Computed values

At the PET-OMat-S (machine-learned potential) level, Cs4TiGeCl12 [#166] (remark: without LO-TO splitting) shows a highest phonon wavenumber at q = 0 (without LO–TO splitting) of 340 cm⁻¹. According to PET-OMat-S (machine-learned potential), ordered Ag2Se0.25S0.75 [#221] (remark: without LO-TO splitting) has a highest phonon wavenumber at q = 0 (without LO–TO splitting) of 208 cm⁻¹. At the MACE-MPA-0 (machine-learned potential) level, Ti2HfO5 [Cm] (remark: without LO-TO splitting) shows a highest phonon wavenumber at q = 0 (without LO–TO splitting) of 594 cm⁻¹. According to SevenNet-0+D3(BJ) (machine-learned potential), BiScAl2O6 [#14] (remark: without LO-TO splitting) has a highest phonon wavenumber at q = 0 (without LO–TO splitting) of 809 cm⁻¹. According to CHGNet 0.3.0 (machine-learned potential), a sheet of ZrTe2 (+1% uniaxial strain along a shortest lattice vector, other dimensions held) (remark: without LO-TO splitting) has a highest phonon wavenumber at q = 0 (without LO–TO splitting) of 122 cm⁻¹. At the MACE-MPA-0 (machine-learned potential) level, ordered Hf0.8Zr0.2N [#166] (remark: without LO-TO splitting) shows a highest phonon wavenumber at q = 0 (without LO–TO splitting) of 460 cm⁻¹. According to MACE-MPA-0 (machine-learned potential), Cd2HgSeTe2 [I-4m2] (remark: without LO-TO splitting) has a highest phonon wavenumber at q = 0 (without LO–TO splitting) of 156 cm⁻¹. At the PET-MAD-S 1.6 (machine-learned potential) level, YAl2 [Fd-3m] (remark: without LO-TO splitting) shows a highest phonon wavenumber at q = 0 (without LO–TO splitting) of 363 cm⁻¹. According to DFT-PBEsol, Ba2ZnN2 [#139] (remark: without LO-TO splitting) has a highest phonon wavenumber at q = 0 (without LO–TO splitting) of 644 cm⁻¹. According to optB88-vdW, WS3 [Pm-3m] (-1.2% biaxial strain in the (111) plane) (remark: without LO-TO splitting) has a highest phonon wavenumber at q = 0 (without LO–TO splitting) of 375 cm⁻¹. At the DFT (LDA) level, Ni3GaBi [#187] (remark: without LO-TO splitting) shows a highest phonon wavenumber at q = 0 (without LO–TO splitting) of 286 cm⁻¹. At the PET-MAD-S 1.6 (machine-learned potential) level, Sn2ZnTe3 [P-3m1] (remark: without LO-TO splitting) shows a highest phonon wavenumber at q = 0 (without LO–TO splitting) of 130 cm⁻¹. According to EAM (force field), Fe2CuNi [P3m1] (remark: without LO-TO splitting) has a highest phonon wavenumber at q = 0 (without LO–TO splitting) of 270 cm⁻¹. At the DFT-PBE level, YAgOS [#119] (remark: without LO-TO splitting) shows a highest phonon wavenumber at q = 0 (without LO–TO splitting) of 386 cm⁻¹. At the DFT-PBEsol level, Cs4ZnCl6 [#229] (remark: without LO-TO splitting) shows a highest phonon wavenumber at q = 0 (without LO–TO splitting) of 204 cm⁻¹. At the GFN1-xTB (tight binding) level, WS2 (tungsten disulfide) [#194] (+3.6% biaxial strain in the (0001) plane) (remark: without LO-TO splitting) shows a highest phonon wavenumber at q = 0 (without LO–TO splitting) of 427 cm⁻¹. Experiment gives unstrained WS2 (P63/mmc) a highest zone-centre phonon of 438.3 cm⁻¹ (powder, 300 K, infrared reflectance).